Computed values

mBEEF run on Al4NbZr (space group P6/mmm) (remark: doubtful: the cell and its end members may not have kept one structure) finished: energy of mixing ΔE_mix (reference states: NbAl2 and ZrAl2, both in space group P6/mmm) = 42.82 meV/atom
r2SCAN meta-GGA run on ZnLiBa4 (space group P4/mmm) finished: room-temperature resistivity = 89.8 μΩ·cm
MACE-MPA-0 (machine-learned potential) run on Zn3GaCu2 (space group P-4m2) finished: Voigt–Reuss–Hill shear modulus = 12.39 GPa, modulus of elasticity (Hill average) = 35.12 GPa, stiffness matrix element C11 = 89.03 GPa, stiffness matrix element C12 = 56.01 GPa, stiffness matrix element C13 = 66.47 GPa, stiffness matrix element C33 = 80.81 GPa
r2SCAN meta-GGA run on RhCo2Y2Ge (space group C2/m) finished: density of states within about 0.2 eV of the Fermi energy = 0.816 states/eV per atom
DFT (PBEsol) run on Cs2K2ZnBi2 (space group R-3m) finished: formation energy from the elements = -0.35 eV per atom
r2SCAN meta-GGA run on Zn3CdSe4 (space group R3m), +2.4% biaxial strain parallel to (11-20) finished: strain energy = 9.524 meV/atom, avg. in-plane stress (+ = tension) = 2.590 GPa
DFT-LDA run on TaCs3SeTe3 (space group R3m) finished: computed electronic band gap = 1.56 eV
Stillinger-Weber (force field) run on Zn3Cd2S2Se3 (space group Imm2) (remark: without LO-TO splitting) finished: top zone-centre optical mode = 440 cm⁻¹
r2SCAN meta-GGA run on AlN (space group Fm-3m), +1.2% shear, axes [110] and [001] finished: mean distance to the closest neighbouring atom = 2.017 angstrom, shortest bond length from N to its first coordination sphere = 2.017 angstrom, maximum first-shell bond length around nitrogen = 2.017 angstrom
rVV10 run on Te4As3PI4 (space group P3m1), uniaxial [1-100] strain of +1.6% finished: lowest zone-center optical phonon frequency (negative if imaginary) = 57.93 cm⁻¹
OFR2 run on HfPtAg (space group I4mm) finished: computed electronic band gap = 0.00 eV
WC run on TiSiC2 (space group P-4m2) finished: computed electronic band gap = 0.36 eV
HSEsol run on InTa4C2P (space group P-6m2) finished: lowest zone-center optical phonon frequency (negative if imaginary) = 78.32 cm⁻¹
r²SCAN+SOC run on Ga2Cu2ScLa (space group P-3m1), 3 GPa finished: volume = 18.7 Å³ per atom
HSE06 hybrid DFT run on SrCa3Ag6Ge2 (space group R3m) finished: formation energy from the elements = -0.27 eV per atom
r²SCAN+D3(BJ) run on InZnScO4 (space group Imma) finished: computed E_g (direct) = 3.164 eV
r2SCAN meta-GGA run on PtWTi2 (space group Fm-3m) finished: avg. Fermi velocity v_F = 3.567 10⁵ m/s, direction-averaged ω_p = 2.737 eV, orientation-averaged ρλ product = 30.10 10⁻¹⁶ Ω m²
DFT-LDA run on PtSi2 (space group Fm-3m), constrained to the NiSi2 lattice finished: density of states within about 0.2 eV of the Fermi energy = 0.275 states/eV per atom, avg. Fermi velocity v_F = 5.753 10⁵ m/s
PBEsol+D3(BJ) run on AuBr3 (space group P-1) finished: volume = 27.6 Å³ per atom; vs lab value: AuBr3 (P21/c): volume = 30.66 Å³/atom (diffraction)
DFT (PBEsol) run on NbCu2Al3 (space group P4/mmm) finished: lowest zone-center optical phonon frequency (negative if imaginary) = 106.5 cm⁻¹
AM05 run on B2 MnRh finished: density of states within about 0.2 eV of the Fermi energy = 0.801 states/eV per atom, avg. Fermi velocity v_F = 4.019 10⁵ m/s, DOS spin polarization near E_F = 75.16 %, maximum local spin moment = 3.337 μ_B; vs lab value: MnRh (tetragonal CuAu (L1_0) type, P4/mmm): ordered moment = 2.3 μB (for Mn, 77 K, neutron diffraction)
revTPSS run on ZrTiMo2Si2 (space group P4mm) finished: formation energy from the elements = -0.62 eV per atom
OFR2 run on Nb3Ta2Ti (space group P4/mmm) finished: computed electronic band gap = 0.00 eV
DFT (PBEsol) run on HfFe4Au (space group F-43m) (remark: without LO-TO splitting) finished: top zone-centre optical mode = 326 cm⁻¹